We ran DFT (r2SCAN) on BaRu2P2 in I4/mmm and found that its formation enthalpy is -1.08 eV atom⁻¹.

We ran r²SCAN+rVV10 on inverse spinel Zn2SnO4 in Imma and found that its mass per unit volume is 6.45 g/cm3, its energy above the convex hull of competing phases is 13 meV atom⁻¹ and its atomisation energy per atom is 4.35 eV atom⁻¹. As measured, Zn2SnO4 (spinel, Fd-3m) has a density of 6.393 g/cm³ (X-ray density).

We ran DFT (r2SCAN) on the (131) surface of Ti4SiN2 in Cmcm and found that its surface energy is 2.02 J/m².

We ran r²SCAN+rVV10 on HgZn3Te4 in I-42m and found that its bulk elastic modulus is 50 GPa.

We ran DFT (r2SCAN) on the (11-1) face of Mg18Zn8TiO27 in R-3m and found that its vacuum work function is 2.31 eV.

When In3Te2Se2 in P-3m1 is calculated with r²SCAN+rVV10, the calculated smallest direct gap is 1.19 eV.

When Ca3HfSi2O9 in P21/c is calculated with an estimate of Ce³⁺'s light (PBEsol ΔSCF and a learned potential's force constants, scaled to measurement), the estimated Eem (Ce³⁺, 5d→4f) is 3.17 eV.

We ran r²SCAN+rVV10 on Sr2Pt6Al in C2/m and found that its calculated electronic band gap is 0.00 eV.

We ran DFT (r2SCAN) on ZnGa3 in Pm-3m and found that its modulus of elasticity in shear is 8 GPa and its E is 24 GPa.

When the (10-11) face of Ti3Nb3Sn2 in R32 is calculated with DFT (r2SCAN) (remark: on (10−11), with the saddle 0.66 eV below the gas), the DFT-r2SCAN reaction barrier for H2O dissociation starting from the free molecule and clean surface is 0.00 eV.

When the (100) surface of HgZn2Se3 in Imm2 is calculated with DFT (r2SCAN), the valence band maximum below the vacuum level is 5.80 eV.

We ran G0W0 from r²SCAN on TlBO3 in R-3c and found that its calculated QP gap at the G0W0 level is 2.60 eV.